We ran PBE+D3(BJ) on GaB3N3P (space group Pmm2) (remark: doubtful) and found that its m_h* (harmonic average over directions) is 0.633 m₀.

We ran GGA-PBE on PtAuSn8 (space group C222) (+2.4% (010) biaxial strain) and found that its total energy per atom referenced to zero strain is 8.586 meV atom⁻¹ and its mean in-plane stress σ_∥ (positive = tensile) is 2.280 GPa.

We ran GGA-PBEsol on Sr2CaMoO6 (space group Fm-3m) (at 6 GPa) and found that its calculated min. direct gap is 2.196 eV. In experiments on Sr2CaMoO6 (P21/c) at ambient pressure, the band gap is 2.7 eV (powder, diffuse reflectance).

When Ruddlesden-Popper Sr2SnO4 (space group I4/mmm) (+1% (001) biaxial strain) is calculated with CHGNet 0.3.0 (machine-learned potential), the total energy per atom referenced to zero strain is 1.522 meV atom⁻¹ and the mean in-plane stress σ_∥ (positive = tensile) is 1.509 GPa.

When RuPdSi2 (space group P21) is calculated with rev-vdW-DF2 (remark: doubtful: it includes the strain energy of another functional's geometry), the formation enthalpy is -0.5 eV/atom.

We ran GGA-PBEsol on CdZnW2O8 (space group P2) (at 20 GPa) and found that its mean atomic volume is 11 A^3/atom.

We ran GGA-PBE on Pt4GeSi3 (space group Pm) (uniaxial [010] strain of +1.6%) and found that its electronic density of states near the Fermi level (within about 0.2 eV) is 0.245 states/eV per atom, its total energy per atom referenced to zero strain is 1.575 meV atom⁻¹ and its uniaxial stress σ (positive in tension) is 1.946 GPa.

We ran GGA-PBEsol on MnFeNi2 (space group Pmmm) (-3.6% (001) biaxial strain) and found that its length of lattice vector a is 2.387 Å, its b-axis length is 3.407 Å, its lattice constant c is 5.085 Å, its density is 9.162 g/cc, its average distance from each atom to its closest neighbor is 2.387 Å and its smallest first-neighbour distance of manganese is 2.387 Å.